When Ga-site Cd (site 3 of 4) in Li2Ga2AlGe (lithium gallium aluminum germanide) (space group P1, No. 1) (on 1 of 8 sublattice sites) is calculated with DFT-PBEsol, the DOS near E_F (about ±0.4 eV) is 0.295 states/eV per atom.
When the (11-20) surface of Na3I2Br (space group P-6m2) (8.6 Å film) is calculated with PBE+D3(BJ), the E_vac − E_CBM is 2.05 eV.
We ran MACE-MPA-0 (machine-learned potential) on a neutral Al vacancy (site 3 of 4) in Ti3Al5 (space group Pmmm) (32-atom cell, Al-rich) and found that its defect formation enthalpy ΔH_f is 1.64 eV.
We ran SevenNet-0 (machine-learned potential) on ordered Sn0.25Ge0.25Si0.5O2 (space group Pmmm, No. 47) and found that its Debye temperature from elastic wave velocities is 750.0 K.
Measurements on Sn (Fd-3m) find a band gap of 0 eV (at an unstated temperature). We ran DFT-PBEsol on alpha-Sn (space group Fd-3m) and found that its calculated energy band gap is 0.00 eV.
When a neutral Ru vacancy in TaRu3 (space group Pm-3m) (32-atom cell, Ta-rich) is calculated with DFT-r2SCAN (remark: doubtful: it includes the strain energy of another functional's geometry), the defect formation enthalpy ΔH_f is 2.04 eV.
We ran WC on a (010)-oriented film of NiGe (nickel germanide) (thickness of about 10 Å, with substitution of the outermost Ni by Pt) and found that its DOS near E_F (about ±0.2 eV) is 0.348 states/eV per atom.
We ran DFT-r2SCAN on an isolated sheet of ordered TiSe1.5S0.5 and found that its ionisation energy is 6.48 eV.
When Ti-site Cr (site 2 of 4) in Ti6CN5 (space group P2/m, No. 10) (on 1 of 12 sublattice sites) is calculated with PET-OMat-S (machine-learned potential), the substitution energy is 2.84 eV.
We ran DFT (LDA) on a neutral Al-on-Cd antisite in MgSc4CdAl2 (space group R-3m) (32-atom cell) and found that its DOS near E_F (about ±0.4 eV) is 0.669 states/eV per atom.
We ran DFT-PBEsol on a neutral Zn vacancy (site 5 of 7) in MgZn7O8 (space group P3m1) (48-atom cell) (remark: doubtful: the moment doesn't fit the electron count, so bands are partly filled on this k-mesh) and found that its net μ_spin per cell is 1.249 μ_B and its maximum local spin moment is 0.243 μ_B.
We ran DFT-PBEsol on a (11-20)-oriented surface of Ti4CdAlC2 (titanium cadmium aluminum carbide) (space group P-6m2, No. 187) (6.1 Å thin film) and found that its DOS near E_F (about ±0.2 eV) is 0.884 states/eV per atom.
We ran DFT-PBEsol on a (11-20)-oriented surface of ZnGeN2 (zinc germanium nitride) (space group R3m, No. 160) (6.4 Å thin film) and found that its E_vac − E_CBM is 4.97 eV.
When Ni substituting for Co in FeCo2Pt (space group C2/m) (8.33% Ni) is calculated with DFT (LDA), the lattice parameter a is 8.323 Å, the lattice parameter b is 2.581 Å, the lattice parameter c is 4.397 Å, the doped-site bond distance d_avg, averaged over the 12 nearest neighbours is 2.545 Å and the relative change in mean atomic volume is -0.039 %.
We ran DFT-PBE on a sheet of SnS2 and found that its in-plane ⟨Y_2D⟩ is 65.33 N/m.
When Ge substituting for As (8-fold site) in Hf2SiAs3 (space group P-4m2) (1 in 12) is calculated with DFT-PBEsol, the DOS near E_F (about ±0.4 eV) is 0.281 states/eV per atom.